Hg7SnP4Br6 (P213): theory against experiment

Volume. Calculations give 27.35 Å³/atom with r²SCAN+rVV10. Measurements give 27.06 Å³/atom (diffraction).